Calculated properties

formula	space group	system	method	remark	result	observed
amorphous In-Ga-Zn oxide (In:Ga:Zn = 1:2:1)	-	O atom (bonded to 2 In and 1 Ga; 2.95 Å from the defect) at an O vacancy (charge +2; the missing O was bonded to 2 In and 1 Ga; nearest metals Ga at 2.0 Å, In at 2.0 Å, In at 2.9 Å, In at 3.4 Å and Ga at 3.5 Å)	LAK on r2SCAN geometries	such values missed their lab check; a learned potential made the glass; includes a lasting rearrangement of the glass	¹⁷O quadrupolar coupling constant C_Q 4.13 MHz	-
Pd$_{2}$SrGe$_{2}$	I4/mmm, no. 139	-	DFT-r2SCAN	-	lattice parameter a 4.403 Å; c lattice constant 10.264 Å	a = 4.409, c = 10.127 Å (X-ray diffraction)
amorphous multicomponent oxide with In, Ga and Zn cations in a mole ratio of 2:1:2	-	O atom (bonded to 2 In and 1 Zn; 3.39 Å from the defect) at an O vacancy (charge +2; the missing O was bonded to 3 In; nearest metals In at 2.5 Å, In at 2.5 Å, In at 2.5 Å, In at 3.3 Å and Zn at 3.4 Å)	HSE06 on r2SCAN geometries	such values missed their lab check; a learned potential made the glass; includes a lasting rearrangement of the glass	¹⁷O quadrupolar coupling constant C_Q -3.40 MHz	-
nickel	Fm-3m, no. 225	Cd impurity on the (111) surface, Cd adatom at an hcp hollow site on the terrace, unreconstructed vicinal (557) surface, A-type steps, terrace width 12.0 Å, one Cd per 7.3 Å of step length	DFT-PBEsol	-	perpendicular distance d$_{⊥}$ above the bulk-terminated terrace 2.12 Å; d$_{min}$(Cd-Ni) 2.58 Å	-
gas-phase reaction TaCl4(OEt) → TaHCl4 + MeCHO	-	-	r2SCAN-D4//PBE0-D3(BJ)	not checked against measurements	enthalpy change of the reaction at 298 K 223.5 kJ mol⁻¹	-
the gas-phase reaction MoCl5 + cyclo[OSiH2OSiH2OSiH2OSiH2] → Mo(OSiH2OSiH2OSiH2OSiH2Cl)Cl4	-	second reactant: a molecular model of a siloxane ring of four Si; surface modeled: silica	ωB97X-D3(BJ)	-	entropy of the doublet transition state relative to the separated reactants at 298 K and 1 bar -216.2 J/(mol K); ΔZPVE from the separated reactants to the doublet TS 4.8 kJ mol⁻¹	-
hcp Ru(0001)/12.3 B atoms per nm²/hcp Ru(0001) junction	-	stacking from bottom to top, close-packed rows parallel	DFT-PBEsol	the same calculation in r2SCAN missed its lab check; an idealized interface; the parted faces rebuild	W$_{sep}$ (weakest cleavage plane) 5.92 J/m^2	-
antipolar orthorhombic (Pbca) Hf0.5Zr0.5O2 with Lu on 12.5% of the cation sites and compensating vacancies on 3.12% of the O sites	-	stress-free, one quasi-random Hf14Zr14Lu4O62 cell	HSE06 on r2SCAN+rVV10 geometries	not checked against measurements	relative energy (polar Pca2_1 phase = 0) 1.4 meV per formula unit	-
baddeleyite-type hafnia	-	Cu interstitial paired with C at the O position ($\mathrm{Cu_{i}}$–$\mathrm{C_{O}}$), charge state -1, 4-fold coordinated O site, C1 symmetry	PBEsol at r2SCAN's lattice	-	d(C–Cu) at the defect 1.908 Å	-
Pb on free-standing graphene with an N_4 divacancy (N substituting rim carbons)	-	in its adsorbed configuration	r2SCAN+rVV10	-	Bader charge on the Pb atom 1.24 e; Hirshfeld moment on Pb 0.00 Bohr magnetons; total magnetic moment 0 Bohr magnetons; d$_{min}$(Pb–N) 2.34 Å	-
a-InGaZnO$_{4}$ cooled at a rate of 270 × 10¹² K/s	-	H atom (neighbours Zn at 1.71 Å (which has 3 O), In at 1.80 Å (5 O); nearest O at 2.66 and 2.69 Å) at interstitial H (charge -1; as H on metal; nearest metals Zn at 1.7 Å, In at 1.8 Å, Zn at 2.9 Å, Ga at 3.2 Å and In at 3.4 Å)	DFT-r2SCAN	such values missed their lab check, which had only other elements; a learned potential made the glass; usually not the lowest form at this charge; includes a lasting rearrangement of the glass	nuclear quadrupole coupling constant C_Q of ²H 0.088 MHz; quadrupolar asymmetry parameter η$_{Q}$ 0.01	-
gaseous phosphorus trichloride (PCl3)	-	Cl atom (bonded to P; one of 3 alike), isolated gas-phase molecule	r2SCAN+rVV10	-	Cl-P bond distance 2.06 Å	-
the gas-phase reaction ZnMe2(NCMe) → ZnMe2 + MeCN	-	NCMe: acetonitrile	PBE0-D3(BJ)	a ligand is only loosely held	length of the Zn-N bond to the dissociating ligand before dissociation 2.612 Å; total Mayer-Wiberg bond order to the leaving ligand 0.04; Bader charge of the leaving ligand in the reactant 0.02 e; electronic dissociation energy to unrelaxed fragments 21 kJ mol⁻¹	-
the gas-phase dissociation NbCl4⁺ → NbCl3⁺ + Cl	-	-	ωB97M-V//ωB97X-D3(BJ)	not checked against measurements	energy of dissociation at 0 K 4.24 eV	-
vitreous TiO$_{2}$	-	reaction Ti-O + H2O → Ti-OH + H-O of one molecule with one Ti-O bond, single representative site, originally r(Ti–O) = 1.92 Å, 6 O on the target Ti, 3 Ti on the leaving O, angles to the bond 97°/155°, molecule alongside prior to reaction	r2SCAN+rVV10	a learned potential made the glass; other bonds change too	internuclear distance r between the attacked titanium and the leaving oxygen 2.03 Å; r(Ti_attacked–O_molecule) 2.05 Å; distance between the O of the molecule and the transferred H 1.03 Å; distance between the leaving-group oxygen and the transferring hydrogen 2.38 Å	-
gas-phase ion-pair formation e⁻ + TiCl(NMe2)2 → TiCl(NMe2)⁺ + NMe2⁻ + e⁻	-	-	ωB97M-V//ωB97X-D3(BJ)	not checked against measurements	thermodynamic threshold energy at 0 K 9.69 eV	-
NiHf$_{2}$	I4/mcm, no. 140	geometry optimized at the r²SCAN level	PBEsol + Boltzmann transport with a constant mean free path	not checked against measurements	transverse ordinary magnetoresistance Δρ/ρ$_{0}$ (three-axis mean, B × mean free path = 100 T·nm) 4.5 %; transverse ordinary magnetoresistance Δρ/ρ$_{0}$ (three-axis mean, B × mean free path = 1000 T·nm) 120 %; three-axis-averaged longitudinal orbital magnetoresistance at Bλ = 100 T·nm 2.4 %; three-axis-averaged longitudinal orbital magnetoresistance at Bλ = 1000 T·nm 42 %	-
zinc-blende cadmium sulphide	-	P interstitial ($\mathrm{P_{i}}$)	DFT-r2SCAN	the spin is unsure; a lower state may be missing	P site-projected magnetic moment inside the PAW augmentation sphere, defect charge 0 0.24 Bohr magnetons	-
N/Mo$_{5}$Si$_{3}$(110) adlayer system with atomic N on the Si termination	-	cell cross-section 1.01 nm^2	rev-vdW-DF2	lies above a mixture of thinner and denser layers in rev-vdW-DF2	work function Φ at 4.0 nm⁻² 5.25 eV; average net Bader charge on each adsorbate at 4.0 nm^-2 -1.63 e; work function Φ at 6.0 nm⁻² 5.83 eV; average net Bader charge on each adsorbate at 6.0 nm^-2 -1.81 e; work function Φ at 8.0 nm⁻² 6.17 eV; average net Bader charge on each adsorbate at 8.0 nm^-2 -1.94 e	-
Si	Fd-3m	ordered alloy with B on 1 of 32 Si sites, neutral Si31B cell of symmetry I-43m, in tension along [111], other stresses relaxed	DFT-r2SCAN	-	energy relative to the unstrained structure at 1% tensile strain 1.1 meV atom⁻¹; energy relative to the unstrained structure at 2.5% tensile strain 6.7 meV atom⁻¹; energy relative to the unstrained structure at 5% tensile strain 26.6 meV atom⁻¹; energy relative to the unstrained structure at 7.5% tensile strain 58.7 meV atom⁻¹; energy relative to the unstrained structure at 10% tensile strain 101.7 meV atom⁻¹; energy relative to the unstrained structure at 12.5% tensile strain 153.9 meV atom⁻¹	-
S at the Cu(111)/β-Si$_{3}$N$_{4}$(0001) coincidence interface	-	areal solute density 1/0.50 nm⁻², commensurate 9:1 surface cells, θ = 0°, ε(Si$_{3}$N$_{4}$) = -0.3%, -0.3%	DFT-PBEsol	the same calculation in r2SCAN missed its lab check; an idealized interface, with no sites tried inside the Si3N4; the conductor would break within itself first; the fracture surfaces are metastable; includes a transfer of charge that parted faces wouldn't have	free-surface minus interface segregation energy per solute atom (Rice-Wang, negative = embrittling), with the solute on the Si$_{3}$N$_{4}$ fracture surface -0.77 eV	-
AlN(0001)-(2×2):H with N adatoms	-	reaction GaCl(g) → GaCl* (adsorption of a growth species), periodic surface cell, 1.00 nm²	r2SCAN+rVV10	not checked against measurements; a bond of the slab itself opens	adsorption energy E$_{ads}$ (negative if bound) -1.28 eV	-
amorphous hydrogenated silicon carbonitride (a-SiCN:H) containing 39 at.% hydrogen (Si$_{36}$N$_{22}$C$_{28}$H$_{54}$ model)	-	reaction Si-C + HBr → Si-Br + H-C of one molecule with one Si-C bond, at one 1.87 Å bond picked for a low product, with the attacked Si bonded to 1 H, 1 N and 2 C, and the leaving C to 4 Si at angles of 104°, 108° and 129° to the bond	r2SCAN+rVV10	this method missed its lab check on reaction energies; the glass is a bond-switching model	reaction free energy (25 °C, 1 bar of each gas) -0.98 eV; reaction free energy (400 °C, 1 bar of each gas) -0.38 eV; reaction free energy (900 °C, 1 bar of each gas) 0.39 eV	-
Sn-alloyed polar Pca2₁ HfO$_{2}$ with Sn on 18.8% of cation sites	-	zero stress, one Hf$_{26}$Sn$_{6}$O$_{64}$ SQS supercell, best unconstrained minimum-energy path found for switching 32 f.u.	DFT (LDA)	not checked against measurements; the path passes a structure below both polar states; the saddle is unconfirmed; its saddle is one of uniform reversal	energy barrier for polarization reversal 63.4 meV per formula unit	-